DFT results

vdW-DF2 gives WSi3O8 (Immm) (remark: doubtful: it includes the strain energy of another functional's geometry) a heat of formation of -2.37 eV/atom. BEEF-vdW gives Zn3STe2 (Imm2) a bulk elastic modulus of 47 GPa. HSE06 gives LiCu3TiTe4 (P-43m) an electron effective mass m* of 2.33 m_0. SevenNet-l3i5 (machine-learned potential) predicts that ordered Mo0.375W0.625 (C2) has a shear modulus (VRH average) of 74.19 GPa, a polycrystalline Young's modulus (Hill) of 205.5 GPa, a Poisson's ratio (Voigt–Reuss–Hill average) of 0.385, a longitudinal sound speed in the polycrystalline material of 5.049 km s⁻¹, a polycrystalline transverse sound velocity of 2.184 km s⁻¹ and a Debye temperature (elastic) of 290.8 K. PBEsol+D3 predicts that InBN2 (P-4m2) ((110) plane strained biaxially by +1.5%) has a volume per atom of 9.9 Å³ per atom. HSE06 gives ordered In0.75Al0.25P0.25Sb0.75 (R3m) a volume per atom of 31.1 Å³ per atom. PET-OMAD-S (machine-learned potential) gives hexagonal diamond Si ((10-10) plane strained biaxially by -1.5%) a volume per atom of 19.6 Å³ per atom. When unstrained Si (Fd-3m) is measured, the volume is 20.02 Å³/atom (298 K, diffraction). HSE06 gives delafossite CuInO2 (R-3m) (uniaxial [0001] strain of +1%, laterally clamped) a calculated energy band gap of 1.59 eV. PBEsol predicts that ordered HgAs0.25P1.75 (P1) (remark: doubtful) has a static dielectric constant of 16.9. PBEsol predicts that Mg6GeO8 (Fm-3m) has an electron effective mass m* of 0.35 m_0. PBEsol predicts that MoCo2Al3 (P4/mmm) has a D(E) averaged from about 0.2 eV below to about 0.2 eV above EF of 0.755 states/eV per atom. r²SCAN predicts that ordered Mg0.5Cd0.5SiAs2 (I-4) (uniaxial [110] strain of -2.4%) has a strain energy Es of 3.667 meV/atom and an axial stress under uniaxial loading (tensile positive) of -2.088 GPa. PBEsol gives chalcopyrite ZnSnP2 ((100) plane strained biaxially by +0.8%) a volume per atom of 22.5 Å³ per atom. r2SCAN+SOC gives Hf6AuSn (Pm-3) a D(E) averaged from about 0.4 eV below to about 0.4 eV above EF of 0.757 states/eV per atom. r2SCAN+D3(BJ) gives BiSb3Te4S2 (Pm) a calculated energy band gap of 0.38 eV. vdW-DF3-opt1 predicts that CuAl7 (Fm-3m) has a volume per atom of 15.5 Å³ per atom. PET-MAD-S 1.6 (machine-learned potential) gives ordered Ga1.5Al1.5PBi2 (P3m1) a heat of formation of -0.08 eV/atom. PBEsol predicts that SrPdCuGe2 (I-4m2) (at 8 GPa) (remark: without LO-TO splitting) has a maximum zone-center phonon frequency (no LO-TO splitting) of 244 cm-1. r²SCAN predicts that Rh10ZnCd (I4/mmm) has a volume per atom of 14.1 Å³ per atom. PBEsol predicts that BeZn3Te4 (P-43m) ((111) biaxial strain, ε∥ = +1.5%, ε⊥ = 0) has a strain energy Es of 4.353 meV/atom and an avg. in-plane stress (+ = tension) of 1.812 GPa. HSE06+D3 predicts that 2H-SnS2 ((10-10) plane strained biaxially by -1.6%) has a length of lattice vector c of 5.980 Å, a ρ of 4.454 g/cc, a mean nearest-neighbour distance of 2.542 Å, a shortest Sn nearest-neighbour distance of 2.542 Å, a distance from Sn to its farthest first-shell neighbor of 2.568 Å and a strain perpendicular to the (10-10) plane of 0.504 %. In experiments on unstrained SnS2 (CdI2 type (C6), P-3m1), c = 5.899 Å. In experiments on unstrained SnS2 (P-3m1), the density is 4.47 g/cm³. HSE06 gives MnGaP2O8 (C2) a magnetic moment of 0.33 Bohr magnetons per atom. r²SCAN predicts that CdIn2SiO6 (R3) has a volume per atom of 11.4 Å³ per atom. HSE06 predicts that ZnSc2Hf (P4/mmm) has a D(E) averaged from about 0.2 eV below to about 0.2 eV above EF of 0.640 states/eV per atom and a mean magnitude of the group velocity on the Fermi surface of 3.051 10⁵ m/s.